* Ag2CuO4Sb (space group No. 1): r2SCAN+rVV10 (remark: the magnetic order is undecided) largest local moment 0.73 μB, magnetic polarization J 0.09 T, magnitude of the spin polarization at the Fermi level 83 %, energetic preference for ferromagnetism over the lowest-lying alternative ordering 0.0 meV per magnetic atom
* KNi2O6Sr2 (space group No. 139): r2SCAN+U cell volume per atom 13.6 Å^3/atom
* Mn3Se5Si (space group No. 119): r2SCAN+rVV10 largest local moment 4.20 μB, magnetic polarization J 0.00 T, magnitude of the spin polarization at the Fermi level 0.00 %, energetic preference for ferromagnetism over the lowest-lying alternative ordering -16 meV per magnetic atom
* As2Be2O7 (space group No. 2): DFT (r2SCAN) shear modulus 129 GPa, Young's modulus 318 GPa
* Mo2Se3 (space group P-1): the learned potential PET-MAD, at its own relaxed structure and not DFT's mean atomic volume of the MLFF-optimized structure 19.96 Å^3/atom, MLIP formation energy (MLIP-relaxed structures) -0.546 eV/atom, machine-learned force field energy above the hull of competing phases at MLFF-optimised geometries 133 meV/atom
* Mn2O(AsO4) (space group C2/c): r2SCAN+U (remark: the magnetic order is undecided) magnetic moment per atom 0.00 Bohr magnetons per atom
* Mg5Nb2O10 (space group No. 2), spin polarization neglected: DFT (r2SCAN) formation energy from the elements -2.90 eV/atom
* S3Tm2 (space group No. 193): GW (G0W0@r2SCAN) (remark: 4f levels left out) calculated bandgap energy 3.02 eV; vs measured: S3Tm2 (cubic): band gap 2.43 eV
* KBa2RuNb2O9 (space group P63/mmc): DFT (r2SCAN) formation energy from the elements -2.72 eV/atom
* CaO5Sc2Sr (space group No. 63): DFT (r2SCAN) formation energy from the elements -3.52 eV/atom
* GeO4Ti (space group No. 14): hybrid DFT (HSE06) calculated smallest valence-to-conduction band separation at the same k-point 3.22 eV
* Cu2Ge2O5 (space group No. 62): DFT (r2SCAN) formation energy from the elements -1.24 eV/atom
* Li3FeN2 (space group Pmna): DFT (r2SCAN) magnetic moment per atom 0.00 Bohr magnetons per atom
* OScSr (space group No. 10): DFT (r2SCAN) cell volume per atom 27.8 Å^3/atom
* CaLaThB3N6 (space group P-1): r2SCAN+rVV10 shear modulus 62 GPa, Young's modulus 162 GPa
* Co3GeSc3Sn2 (space group No. 189): DFT (r2SCAN) formation energy from the elements -0.46 eV/atom
* CuO2Ti4 (space group No. 63): DFT (r2SCAN) shear modulus 96 GPa, Young's modulus 247 GPa
* Fe4PdRh (space group No. 156): DFT (r2SCAN) shear modulus 65 GPa, Young's modulus 176 GPa
* FeMoO3 (space group No. 2): r2SCAN+U (remark: the magnetic order is undecided) magnetic moment per atom 0.00 Bohr magnetons per atom
* (20-1)-oriented AlNaTe2 surface (space group No. 12): DFT (r2SCAN) E_surf 0.12 J m⁻²
* OS3Sn2 (space group No. 142): r2SCAN+rVV10 formation energy from the elements -0.64 eV/atom
* orthorhombic CuLiO4V: DFT (r2SCAN) energy lowering from the most stable collinear to a spiral spin structure 0.5 meV per magnetic atom
* cubic AlN (space group No. 216): diffusion Monte Carlo on cohesion (with LDA's fixed nodes) DMC cohesive energy 5.78 eV/atom; vs measured: AlN (P63mc): cohesive energy 5.85 eV per atom (with the zero-point energy taken out)
* CdHoMnO6Sc (space group No. 2): r2SCAN+U (remark: 4f moments left out; the magnetic order is undecided) largest local moment 2.61 μB, magnetic polarization J 0.16 T, energetic preference for ferromagnetism over the lowest-lying alternative ordering -3 meV per magnetic atom